Compound & Symmetry & System & Theory & Remark & Result & lab value \\
\hline
Cr3F7 & C2/c & - & r²SCAN+U & - & V/N 14.6 Å³/atom & - \\
Tl₃Sc₇ & I4/mmm, no. 139 & - & a learned potential, on a structure that the potential relaxed and DFT didn't & - & equilibrium volume V0 from ML force field relaxation only (no DFT relaxation) 23.44 Å³/atom; energy of formation ΔEf from a machine-learned interatomic potential at the geometry optimized with that potential rather than DFT -0.289 eV/atom; MLIP energy above competing phases (MLIP-relaxed structure, no DFT relaxation) 51 meV atom⁻¹ & - \\
MoCl₂ & C2/m, no. 12 & - & r²SCAN+U+rVV10 & - & largest atomic magnetic moment 2.53 Bohr magnetons; magnetisation μ0M 0.00 T; energy advantage of parallel spin alignment over the best alternative arrangement -487 meV per magnetic atom & - \\
KTaSiS5 & P-1 & - & r²SCAN+rVV10 & - & density ρ 3.04 g/cc; signed distance to the hull of all other phases (positive above) 73 meV atom⁻¹; cohesive energy Ec 4.74 eV/atom & - \\
VHgF₄ & C2/m, no. 12 & - & r²SCAN+U & the magnetic order is undecided & magnetization M 0.28 μB/atom & - \\
Al₂Rb₂H₃ & C2/m, no. 12 & - & hybrid DFT (HSE06) & - & calculated minimum direct energy gap 1.02 eV & - \\
IrCoBi₂Se₂ & P2₁, no. 4 & - & r²SCAN+rVV10 & - & magnetization M 0.00 μB/atom & - \\
NaIrIn4 & Cmme & no spin & DFT (r2SCAN) & - & V/N 23.9 Å³/atom & - \\
BiI3-type FeCl₃ & - & - & r²SCAN+U & - & largest atomic magnetic moment 4.06 Bohr magnetons; magnetisation μ0M 0.00 T; energy advantage of parallel spin alignment over the best alternative arrangement -2 meV per magnetic atom & ordered moment = 4.3 μB (for Fe, 4.2 K, neutron diffraction) \\
Cs₂BaC₂O₆ & R3̄m, no. 166 & - & r²SCAN+rVV10 & - & magnetization M 0.00 μB/atom & - \\
LuLiO₂ & P2/m, no. 10 & - & hybrid DFT (HSE06) & - & calculated energy band gap 5.67 eV & - \\
barium monoferrite (BaFe2S4) & I4/m & - & r²SCAN+rVV10 & - & largest atomic magnetic moment 3.12 Bohr magnetons; magnetisation μ0M 0.00 T; energy advantage of parallel spin alignment over the best alternative arrangement -579 meV per magnetic atom & - \\
Sc₂K₂GeS₅ & R3m, no. 160 & - & hybrid DFT (HSE06) & - & calculated minimum direct energy gap 2.69 eV & - \\
LiSbO2 & P21/c & - & DFT (PBE) & - & formation energy -1.61 eV/atom & - \\
Co₂WTa₂B₄ & C2/m, no. 12 & - & DFT (PBE) & - & V/N 10.2 Å³/atom & - \\
Sn₂Ni₂NbSc & R3m, no. 160 & - & hybrid DFT (HSE06) & - & calculated minimum direct energy gap 1.35 eV & - \\
MgNaF₃ & Pm3̄m, no. 221 & - & hybrid DFT (HSE06) & - & calculated minimum direct energy gap 8.80 eV & - \\
AlGa₂S₃Cl₃ & Pc, no. 7 & - & DFT (PBE) & - & calculated energy band gap 3.37 eV & - \\
delafossite CrAgO₂ & - & - & r²SCAN+U & - & energy gain of noncollinear order over the lowest collinear state 0.0 meV per magnetic atom; energy gain of noncollinear order at fixed geometry 0.0 meV per magnetic atom; noncoplanar stabilization energy relative to the most stable coplanar or collinear spin configuration 0.0 meV per magnetic atom; energy gain ΔE of the lowest spin order identified, collinear or noncollinear, vs. the candidate's own order 0.0 meV per magnetic atom; net moment per magnetic atom from an unconstrained noncollinear calculation 0.00 Bohr magnetons; magnetisation with non-collinear order allowed 0.00 T & - \\
SnNi & P6₃/mmc, no. 194 & - & DFT (r2SCAN) & - & formation energy -0.21 eV/atom & SnNi (phase not stated): formation enthalpy = -62.7 kJ/mol (298 K) \\
Au₂Nb₅Si & I4/mcm, no. 140 & - & DFT (PBE) & - & formation energy -0.29 eV/atom & - \\
NaAs & P2₁/c, no. 14 & - & DFT (r2SCAN) & - & density ρ 3.47 g/cc; signed distance to the hull of all other phases (positive above) -27 meV atom⁻¹; cohesive energy Ec 2.49 eV/atom & - \\
α-quartz GeO₂ & - & compare: structure & DFT (LDA) & - & volume V calculated within the local density approximation (LDA) 12.92 Å³/atom; energy of formation ΔEf (DFT-LDA) -1.880 eV/atom & volume = 13.54 Å³/atom (298 K, diffraction), formation enthalpy = -1.9 eV/atom (298 K, thermochemical tables) \\
P₂H₄Cl₂ & Cm, no. 8 & - & r²SCAN+D4 & - & V/N 17.5 Å³/atom & - \\